Calculations on Hf4NO in P21/c, No. 14 with SevenNet-0 (machine-learned potential) yield a VRH shear modulus G of 53.15 GPa, an E_Hill of 142.4 GPa, a Poisson's ratio (Voigt–Reuss–Hill average) of 0.340, a polycrystalline longitudinal sound velocity of 4.032 km s⁻¹, a transverse sound velocity v_t of the polycrystalline aggregate of 1.987 km s⁻¹ and a Debye temperature (elastic) of 267.6 K. With DFT (r2SCAN), we obtain for Li2ScSbS4 in P2/m a VRH shear modulus G of 34.34 GPa, an E_Hill of 84.96 GPa, a Poisson's ratio (Voigt–Reuss–Hill average) of 0.237, a polycrystalline longitudinal sound velocity of 5.473 km s⁻¹, a transverse sound velocity v_t of the polycrystalline aggregate of 3.213 km s⁻¹ and a Debye temperature (elastic) of 395.5 K. Calculations on AcHO2 in P21, No. 4 with DFT (PBEsol) yield a VRH shear modulus G of 36.53 GPa, an E_Hill of 94.90 GPa, a Poisson's ratio (Voigt–Reuss–Hill average) of 0.299, a polycrystalline longitudinal sound velocity of 4.081 km s⁻¹ and a transverse sound velocity v_t of the polycrystalline aggregate of 2.185 km s⁻¹. Calculations on VInO3 in R3c, No. 161 with MACE-MPA-0 (machine-learned potential) yield a VRH shear modulus G of 61.63 GPa, an E_Hill of 166.0 GPa, a highest zone-center phonon frequency of the computed cell of 693.5 cm^-1, an enthalpy of mixing ΔH_mix from the R-3c end members In2O3 and V2O3 of 25.61 meV/atom, a Poisson's ratio (Voigt–Reuss–Hill average) of 0.346 and a polycrystalline longitudinal sound velocity of 6.586 km s⁻¹. With PET-OMAD-S (machine-learned potential), we obtain for Pt5Sn in Cmmm, No. 65 a VRH shear modulus G of 49.24 GPa, an E_Hill of 137.8 GPa, a Poisson's ratio (Voigt–Reuss–Hill average) of 0.400, a polycrystalline longitudinal sound velocity of 3.909 km s⁻¹, a transverse sound velocity v_t of the polycrystalline aggregate of 1.597 km s⁻¹ and a Debye temperature (elastic) of 215.0 K. Calculations on Ca2TiPb3O10 in P-1, No. 2 with MACE-MPA-0+D3(BJ) (machine-learned potential) yield a VRH shear modulus G of 40.52 GPa, an E_Hill of 107.7 GPa, a highest zone-center phonon frequency of the computed cell of 633.3 cm^-1, an enthalpy of mixing ΔH_mix from the P-1 end members CaTi2O5 and CaPb2O5 of 28.74 meV/atom, a Poisson's ratio (Voigt–Reuss–Hill average) of 0.329 and a polycrystalline longitudinal sound velocity of 4.844 km s⁻¹. Calculations on MgYPt2 in P4/mmm, No. 123 with PET-MAD-S 1.6 (machine-learned potential) (remark: doubtful: it relaxed to a cell whose proportions differ from the given one's by over 8%) yield a VRH shear modulus G of 35.54 GPa, an E_Hill of 95.68 GPa, a C11 of 129.7 GPa, a C12 of 82.15 GPa, a C13 of 93.39 GPa and a C33 of 139.4 GPa. With PET-OMAD-S (machine-learned potential), we obtain for Ti4NbGa3 in I4/mmm a VRH shear modulus G of 29.63 GPa, an E_Hill of 82.28 GPa, a C11 of 197.6 GPa, a C12 of 48.57 GPa, a C13 of 119.0 GPa and a C33 of 138.3 GPa. Calculations on FeCu4Pd4 in I4/mmm, No. 139 with SevenNet-0 (machine-learned potential) yield a VRH shear modulus G of 35.00 GPa, an E_Hill of 96.71 GPa, a C11 of 221.0 GPa, a C12 of 75.60 GPa, a C13 of 112.1 GPa and a C33 of 182.9 GPa. With MACE-MPA-0 (machine-learned potential), we obtain for ScTiCo4Ga6 in Amm2, No. 38 a VRH shear modulus G of 31.45 GPa, an E_Hill of 85.77 GPa, a highest zone-center phonon frequency of the computed cell of 262.3 cm^-1, an enthalpy of mixing ΔH_mix from the Cmcm end members ScCo2Ga3 and TiCo2Ga3 of 8.878 meV/atom, a Poisson's ratio (Voigt–Reuss–Hill average) of 0.364 and a polycrystalline longitudinal sound velocity of 4.513 km s⁻¹. Calculations on Zr3TiW2Si4 in Amm2 with PET-OMAD-S (machine-learned potential) yield a VRH shear modulus G of 97.25 GPa, an E_Hill of 244.1 GPa, a highest zone-center phonon frequency of the computed cell of 467.5 cm^-1, an enthalpy of mixing ΔH_mix from the P4/mbm end members Ti2WSi2 and Zr2WSi2 of 16.43 meV/atom, a Poisson's ratio (Voigt–Reuss–Hill average) of 0.255 and a polycrystalline longitudinal sound velocity of 5.983 km s⁻¹. Calculations on Ba3La4O9 in R3 with SevenNet-l3i5 (machine-learned potential) yield a VRH shear modulus G of 31.85 GPa, an E_Hill of 85.00 GPa, a C11 of 141.8 GPa, a C12 of 73.24 GPa, a C13 of 48.86 GPa and a C33 of 145.2 GPa. Calculations on Ge2Si7C in Imm2, No. 44 with GAM yield a VRH shear modulus G of 72.32 GPa, an E_Hill of 173.0 GPa, a Poisson's ratio (Voigt–Reuss–Hill average) of 0.196 and an empirical-model Hv of 10.92 GPa. Calculations on NaInAs in P-1, No. 2 with SevenNet-l3i5 (machine-learned potential) yield a VRH shear modulus G of 9.29 GPa, an E_Hill of 24.60 GPa, a Poisson's ratio (Voigt–Reuss–Hill average) of 0.323, a polycrystalline longitudinal sound velocity of 2.926 km s⁻¹, a transverse sound velocity v_t of the polycrystalline aggregate of 1.495 km s⁻¹ and a Debye temperature (elastic) of 163.6 K. With MACE-MPA-0+D3(BJ) (machine-learned potential), we obtain for Cs2Na4CuAgO4 in Cmmm a VRH shear modulus G of 6.93 GPa, an E_Hill of 19.56 GPa, a highest zone-center phonon frequency of the computed cell of 604.3 cm^-1, an enthalpy of mixing ΔH_mix from the I4/mmm end members CsNa2CuO2 and CsNa2AgO2 of 2.909 meV/atom, a Poisson's ratio (Voigt–Reuss–Hill average) of 0.412 and a polycrystalline longitudinal sound velocity of 3.205 km s⁻¹. With PET-OMAD-S (machine-learned potential), we obtain for Ti4AuIn3 in P4/mmm a VRH shear modulus G of 50.76 GPa, an E_Hill of 131.2 GPa, a C11 of 163.4 GPa, a C12 of 63.91 GPa, a C13 of 85.13 GPa and a C33 of 151.0 GPa. With EAM (force field), we obtain for Au5Ag2Al in Pbam a VRH shear modulus G of 30.65 GPa, an E_Hill of 85.75 GPa, a Poisson's ratio (Voigt–Reuss–Hill average) of 0.399, a polycrystalline longitudinal sound velocity of 3.470 km s⁻¹, a transverse sound velocity v_t of the polycrystalline aggregate of 1.423 km s⁻¹ and a Debye temperature (elastic) of 187.1 K. Calculations on TaTiNb2Zn12 in I4/mmm, No. 139 with SevenNet-0 (machine-learned potential) yield a VRH shear modulus G of 30.53 GPa, an E_Hill of 84.49 GPa, a highest zone-center phonon frequency of the computed cell of 216.1 cm^-1, an enthalpy of mixing ΔH_mix from the P4/mmm end members TaNbZn6 and TiNbZn6 of 0.897 meV/atom, a Poisson's ratio (Voigt–Reuss–Hill average) of 0.384 and a polycrystalline longitudinal sound velocity of 4.453 km s⁻¹. Calculations on Gd2S3-type Sc2O3 in Pnma with hybrid DFT (HSE06) yield a VRH shear modulus G of 81.07 GPa, an E_Hill of 210.0 GPa, a Poisson's ratio (Voigt–Reuss–Hill average) of 0.295, a polycrystalline longitudinal sound velocity of 7.925 km s⁻¹, a transverse sound velocity v_t of the polycrystalline aggregate of 4.272 km s⁻¹ and a Debye temperature (elastic) of 652.3 K. Measurements on Sc2O3 (Ia-3) find a shear modulus of 90.5 GPa (on a polycrystal), a Young's modulus of 228 GPa (polycrystal, 99.8% dense, ultrasonic pulse-echo), a Poisson's ratio of 0.288 (polycrystal, 99.8% dense, ultrasonic pulse-echo), a longitudinal speed of sound of 8.803 km/s (polycrystal, 99.8% dense, ultrasonic pulse-echo) and a transverse speed of sound of 4.801 km/s (polycrystal, 99.8% dense, ultrasonic pulse-echo). Calculations on RuIr2NiAl4 in P4mm, No. 99 with MACE-MPA-0 (machine-learned potential) yield a VRH shear modulus G of 112.3 GPa, an E_Hill of 287.7 GPa, a C11 of 355.0 GPa, a C12 of 153.0 GPa, a C13 of 149.6 GPa and a C33 of 353.0 GPa. Calculations on Sc2AsPO6 in R3m, No. 160 with SOGGA11 yield a VRH shear modulus G of 16.77 GPa, an E_Hill of 46.51 GPa, a C11 of 143.8 GPa, a C12 of 76.53 GPa, a C13 of 41.25 GPa and a C33 of 70.66 GPa. With SevenNet-l3i5 (machine-learned potential), we obtain for CdAlBiTe in Cm a VRH shear modulus G of 10.70 GPa, an E_Hill of 29.24 GPa, a C11 of 51.69 GPa, a C12 of 29.92 GPa, a C13 of 25.44 GPa and a C33 of 61.99 GPa. Calculations on ScTi2N2 in Immm, No. 71 with PET-MAD-S 1.6 (machine-learned potential) yield a VRH shear modulus G of 138.3 GPa, an E_Hill of 326.9 GPa, a Poisson's ratio (Voigt–Reuss–Hill average) of 0.182, a polycrystalline longitudinal sound velocity of 8.793 km s⁻¹, a transverse sound velocity v_t of the polycrystalline aggregate of 5.482 km s⁻¹ and a Debye temperature (elastic) of 781.7 K. With MACE-MPA-0 (machine-learned potential), we obtain for Cd2MgZn3O6 in Cm, No. 8 a VRH shear modulus G of 30.76 GPa, an E_Hill of 84.22 GPa, a highest zone-center phonon frequency of the computed cell of 540.5 cm^-1, an enthalpy of mixing ΔH_mix from the P21 end members CdZn2O3 and CdMg2O3 of -2.219 meV/atom, a Poisson's ratio (Voigt–Reuss–Hill average) of 0.369 and a polycrystalline longitudinal sound velocity of 5.202 km s⁻¹. Calculations on ZrTi2N3 in C2/m, No. 12 with MACE-MPA-0 (machine-learned potential) yield a VRH shear modulus G of 124.3 GPa, an E_Hill of 317.3 GPa, a highest zone-center phonon frequency of the computed cell of 544.9 cm^-1, a Poisson's ratio (Voigt–Reuss–Hill average) of 0.277, a polycrystalline longitudinal sound velocity of 8.199 km s⁻¹ and a transverse sound velocity v_t of the polycrystalline aggregate of 4.555 km s⁻¹. With SevenNet-l3i5 (machine-learned potential), we obtain for Fe9Al2Ga in P-3m1, No. 164 a VRH shear modulus G of 62.31 GPa, an E_Hill of 168.4 GPa, a highest zone-center phonon frequency of the computed cell of 338.0 cm^-1, an enthalpy of mixing ΔH_mix from the Pm-3m end members Fe3Ga and Fe3Al of -4.883 meV/atom, a Poisson's ratio (Voigt–Reuss–Hill average) of 0.352 and a polycrystalline longitudinal sound velocity of 6.179 km s⁻¹. Calculations on CdHg3Zn2S6 in P3m1, No. 156 with SevenNet-l3i5 (machine-learned potential) yield a VRH shear modulus G of 16.53 GPa, an E_Hill of 45.08 GPa, a C11 of 74.51 GPa, a C12 of 45.12 GPa, a C13 of 40.14 GPa and a C33 of 98.39 GPa. With DFT (r2SCAN), we obtain for In2CrAlO6 in R3, No. 146 a VRH shear modulus G of 100.6 GPa, an E_Hill of 257.5 GPa, a C11 of 375.5 GPa, a C12 of 165.0 GPa and a C13 of 116.8 GPa. With PET-OMat-S (machine-learned potential), we obtain for Ni5Pd3Au6Al2 in C2, No. 5 a VRH shear modulus G of 39.23 GPa, an E_Hill of 108.7 GPa, a highest zone-center phonon frequency of the computed cell of 263.9 cm^-1, an enthalpy of mixing ΔH_mix from the I4/mmm end members Pd4Au3Al and Ni4Au3Al of 22.44 meV/atom, a Poisson's ratio (Voigt–Reuss–Hill average) of 0.385 and a polycrystalline longitudinal sound velocity of 4.001 km s⁻¹. Calculations on RbAu3Se2 in P-3m1, No. 164 with DFT (r2SCAN) yield a VRH shear modulus G of 5.87 GPa, an E_Hill of 15.54 GPa, a C11 of 23.62 GPa, a C12 of 12.98 GPa, a C13 of 11.72 GPa and a C33 of 15.87 GPa. With PET-OMat-S (machine-learned potential), we obtain for BaCoS2O8 in C2/m a VRH shear modulus G of 25.56 GPa, an E_Hill of 65.86 GPa, a Poisson's ratio (Voigt–Reuss–Hill average) of 0.288, a polycrystalline longitudinal sound velocity of 4.840 km s⁻¹, a transverse sound velocity v_t of the polycrystalline aggregate of 2.639 km s⁻¹ and a Debye temperature (elastic) of 358.2 K. With PET-OMat-S (machine-learned potential), we obtain for Fe2Ir in Cmcm, No. 63 (remark: not the ground state) a VRH shear modulus G of 123.4 GPa, an E_Hill of 283.5 GPa, a Poisson's ratio (Voigt–Reuss–Hill average) of 0.149, a polycrystalline longitudinal sound velocity of 4.566 km s⁻¹, a transverse sound velocity v_t of the polycrystalline aggregate of 2.932 km s⁻¹ and a Debye temperature (elastic) of 422.0 K.